First-principles data

C₁₂F₈N₄S₂ (C2/m), at 1.5 GPa
functional: MACE-MPA-0+D3(BJ) (machine-learned potential)
atomic volume: 13.3 Å3/atom

TiNb3Co7Cu (R3m), -4.5% uniaxial strain along [11-20]
functional: r2SCAN meta-GGA
atomic volume: 12.2 Å3/atom

Pb2SeTe (R-3m)
functional: r2SCAN meta-GGA
atomic volume: 32.1 Å3/atom

AgSb₂PSe₂ (I-4m2)
functional: DFT (PBEsol)
remark: doubtful: it relaxed to a cell whose proportions differ from the given one's by over 8%
atomic volume: 25.0 Å3/atom

PtRhNiAl₃ (P4mm), +1.2% uniaxial strain along [110]
functional: DFT (PBEsol)
atomic volume: 13.1 Å3/atom

Ca₂GeS₄ (P2₁/m), +1.2% uniaxial strain along [001]
functional: HSE06 hybrid DFT
atomic volume: 23.3 Å3/atom

rutile-type SiO₂
functional: CHGNet 0.3.0 (machine-learned potential)
atomic volume: 8.0 Å3/atom
observed: volume 7.77 Å³/atom (diffraction)

ordered Sn₀.₂Ge₀.₈Te (Cm), -2% uniaxial strain along [100]
functional: CHGNet 0.3.0 (machine-learned potential)
atomic volume: 28.2 Å3/atom

V₄CuNi₃ (Fmm2), +0.75% biaxial strain in the (001) plane
functional: DFT (PBEsol)
atomic volume: 11.7 Å3/atom

Mg₂TiO₄ (Imma)
functional: HSE06 hybrid DFT
atomic volume: 10.7 Å3/atom

Ga₄AlB₃As₈ (Pmm2)
functional: DFT (PBEsol)
atomic volume: 19.1 Å3/atom

HfZrMo6N8 (Fmmm)
functional: SevenNet-0 (machine-learned potential)
atomic volume: 10.7 Å3/atom

Pb3CdSnTe5 (R3m)
functional: DFT (PBEsol)
atomic volume: 31.6 Å3/atom

A15 Cr₃Ge, +0.5% uniaxial strain along [111]
functional: r2SCAN meta-GGA
atomic volume: 11.7 Å3/atom

ordered Ni₂Si₀.₅Ge₀.₅ (Pmn2₁)
functional: r2SCAN+rVV10
atomic volume: 11.0 Å3/atom

LuWO₄ (Cmmm)
functional: r2SCAN-L
atomic volume: 12.7 Å3/atom

Nb₄Al₃ (P6/mmm)
functional: mBEEF
atomic volume: 16.5 Å3/atom

K₃Mg₂F₇ (I4/mmm), -1% biaxial strain in the (001) plane
functional: r2SCAN meta-GGA
atomic volume: 13.6 Å3/atom

C₆H₆BrN (P2₁/m)
functional: HSE06+D3(BJ)
atomic volume: 11.2 Å3/atom
observed: volume 11.43 Å³/atom (120 K, diffraction)

Fe₂AlB₂ (Cmmm)
functional: SevenNet-l3i5 (machine-learned potential)
atomic volume: 9.2 Å3/atom
observed: volume 9.28 Å³/atom (diffraction)

Zr₄CrN₅ (R-3m), +2.4% uniaxial strain along [0001]
functional: DFT (PBEsol)
atomic volume: 11.2 Å3/atom

FePd5 (R32)
functional: PET-OMat-S (machine-learned potential)
atomic volume: 14.9 Å3/atom

MgCu₅Sn (P4/mmm)
functional: HSE06 hybrid DFT
atomic volume: 15.2 Å3/atom

La₆In₂AlGe (F222)
functional: HSE12
atomic volume: 30.7 Å3/atom

Zr₆MoWN₁₂ (Cm)
functional: PET-MAD-S 1.6 (machine-learned potential)
atomic volume: 12.4 Å3/atom

KMg2BO3F2 (R32)
functional: SevenNet-l3i5 (machine-learned potential)
atomic volume: 17.4 Å3/atom

Y₂NiPdGa (Imm2)
functional: DFT (PBEsol)
atomic volume: 19.0 Å3/atom

MnNiSi₄ (P4/mmm)
functional: MACE-MPA-0 (machine-learned potential)
atomic volume: 13.0 Å3/atom

ZrAu4 (I4/m)
functional: rev-vdW-DF2
atomic volume: 18.1 Å3/atom

MAX-phase Ta₂GaC
functional: BLYP
atomic volume: 15.0 Å3/atom

PtNi3O6 (R3)
functional: rVV10
remark: not the ground state
atomic volume: 10.1 Å3/atom

tetragonal Zn₃P₂
functional: r2SCAN meta-GGA
atomic volume: 18.3 Å3/atom
observed: volume 18.59 Å³/atom (diffraction)